Calculated properties

According to rev-vdW-DF2, InGa$_{2}$P$_{3}$ (I$\bar{4}$m2, #119) (uniaxial strain ε = -3.6% along [100]) has a calculated band-gap energy of 0.72 eV. At the DFT-r2SCAN level, orthorhombic potassium niobate shows a calculated minimum direct band gap of 3.652 eV. According to PW91, Sb4GaVS10 (Cm) (remark: doubtful: it includes the strain energy of another functional's geometry) has a formation energy of -0.34 eV atom⁻¹. According to DFT-PBEsol, octalithium stannate (R$\bar{3}$, #148) (+2% (10$\bar{1}$0) biaxial strain, out-of-plane dimension fixed) has a conduction-band effective mass of 0.57 m0. At the DFT-PBE level, TaMnRuAl (F$\bar{4}$3m, #216) (-0.5% biaxial strain parallel to (001)) shows a density of states within about 0.2 eV of the Fermi energy of 0.833 states/eV per atom, a mean Fermi speed of 2.108 10⁵ m/s, an electron spin polarization in an energy window around E$_{F}$ of -88.67 %, a largest on-site spin moment of 0.955 μ_B, a total energy per atom referenced to zero strain of 0.771 meV/atom and a mean in-plane normal stress in the tension-positive convention of -1.826 GPa. According to rev-vdW-DF2, W$_{3}$VS$_{5}$Se$_{3}$ (P3m1, #156) (+3% biaxial strain parallel to (0001)) has a density of states within about 0.4 eV of the Fermi energy of 0.184 states/eV per atom, an electron spin polarization in an energy window around E$_{F}$ of -23.01 %, a largest on-site spin moment of 0.744 μ_B, a total energy per atom referenced to zero strain of 24.59 meV/atom and a mean in-plane normal stress in the tension-positive convention of 6.760 GPa. At the DFT-PBE level, FeRuCo$_{2}$Ni$_{2}$ (Pm, #6) (uniaxial strain ε = +1% along [010]) shows a maximum first-shell bond length around iron of 2.575 Å and a mean strain normal to the load axis of -0.300 %. At the MACE-MPA-0 (machine-learned potential) level, FePtPdNi (Pmm2) (+2.4% biaxial strain in the (001) plane) shows a volume of 14.0 Å^3/atom. In the lab, MgF2 (P42/mnm) at ambient pressure shows a volume of 10.88 Å³/atom (diffraction). According to MACE-MPA-0 (machine-learned potential), fluorite-type magnesium fluoride (at 16 GPa) has a volume of 9.0 Å^3/atom. According to DFT-PBE, a sheet of BiSbSe3 has a valence band maximum below the vacuum level of 5.69 eV. According to DFT-r2SCAN, ordered Mg$_{0.5}$Zn$_{0.5}$O (Cm, #8) has a volume of 11.8 Å^3/atom. At the PBE+D4 level, Bi$_{2}$Sb$_{2}$Se$_{3}$Te$_{3}$ (R3m, #160) (-2% biaxial strain parallel to (0001)) shows a total energy per atom referenced to zero strain of 6.202 meV/atom and a mean in-plane normal stress in the tension-positive convention of -1.690 GPa. Experimentally, InN (F-43m) has a highest zone-centre phonon of 457 cm⁻¹ (film, Raman scattering). According to TPSS, B1 indium nitride (at the lattice parameters of ScN) (remark: without LO-TO splitting) has a highest optical phonon frequency at Γ of 401 cm^-1. According to DFT-PBEsol, Li$_{2}$SbPO$_{6}$ (R$\bar{3}$, #148) (remark: without LO-TO splitting) has a highest optical phonon frequency at Γ of 818 cm^-1. At the SevenNet-l3i5 (machine-learned potential) level, fluorite-type nickel disilicide shows a lowest ω$_{opt}$(Γ) (< 0 if imaginary) of 262.8 cm^-1. At the DFT (LDA) level, CoCuMo2 (P4/mmm) (on the lattice of CoCuAl2) shows a calculated band-gap energy of 0.00 eV. According to DFT-PBEsol, Ga$_{2}$Al$_{2}$N$_{3}$As (Pm, #6) has a formation energy of -0.64 eV atom⁻¹. At the PET-OMAD-S+D3(BJ) (machine-learned potential) level, BaPbSn2O6 (Amm2) (+1% biaxial strain in the (001) plane) (remark: without LO-TO splitting) shows a highest optical phonon frequency at Γ of 672 cm^-1. According to DFT-r2SCAN, gallium antimonide (R$\bar{3}$m, #166) (at 2 GPa) has a volume of 22.9 Å^3/atom. According to DFT-PBE, GaSc$_{2}$BBi$_{4}$ (P3m1, #156) has a volume of 32.1 Å^3/atom. When Ni (Fm-3m) is measured, the saturation moment per atom is 0.6 μB (bulk value). At the DFT-r2SCAN level, Ni (Fm-3m) shows a magnetic moment per atom of 0.68 μB/atom. According to DFT-r2SCAN, In4P2AsSb (Amm2) has a lowest ω$_{opt}$(Γ) (< 0 if imaginary) of 38.23 cm^-1. Measurements on Ir (Fm-3m) at ambient pressure find a volume of 14.15 Å³/atom (diffraction). At the GFN1-xTB (tight binding) level, hcp Ir (P63/mmc) (at 15 GPa) shows a volume of 14.5 Å^3/atom. At the DFT-PBE level, CoNiGeSi (Pm, #6) shows a density of states within about 0.2 eV of the Fermi energy of 0.413 states/eV per atom. At the GFN1-xTB (tight binding) level, AlB$_{5}$N$_{6}$ (Amm2, #38) (at 8 GPa) shows a volume of 8.4 Å^3/atom. In experiments on Cs3Bi2 (C2/c), a = 10.078, b = 10.321, c = 10.145 Å (on the paper's own axes). At the DFT-PBEsol level, Cs$_{3}$Bi$_{2}$ (C2/c, #15) shows a length of lattice vector a of 9.910 Å, a unit-cell parameter b of 10.36 Å, a unit cell dimension c of 10.01 Å, a D$_{calc}$ of 5.462 g/cm³, an average distance from each atom to its closest neighbor of 3.501 Å and a β angle of the conventional unit cell of 104.7 °. At the DFT-r2SCAN level, Bi2RuFeO6 (R3) shows a density of states within about 0.2 eV of the Fermi energy of 0.595 states/eV per atom, an electron spin polarization in an energy window around E$_{F}$ of 8.95 % and a largest on-site spin moment of 3.934 μ_B. At the PET-OMat-S (machine-learned potential) level, CaPbSn$_{2}$Se$_{6}$ (P4/mmm, #123) shows a formation energy of -0.28 eV atom⁻¹. At the HSE06@PBE level, elpasolite CLLC (at the lattice parameters of Cs$_{2}$LiYCl$_{6}$) (remark: doubtful) shows a calculated band-gap energy of 8.37 eV. At the DFT-PBEsol level, PbZn$_{2}$N$_{2}$ (P2/m, #10) shows a formation energy of 0.50 eV atom⁻¹. At the DFT-r2SCAN level, Si$_{5}$Ge$_{2}$CSn$_{2}$ (Imm2, #44) shows a D(E$_{F}$) of 0.124 states/eV per atom. At the GFN1-xTB (tight binding) level, Ge$_{2}$SiC (P3m1, #156) (at 16 GPa) shows a density of states within about 0.2 eV of the Fermi energy of 0.449 states/eV per atom.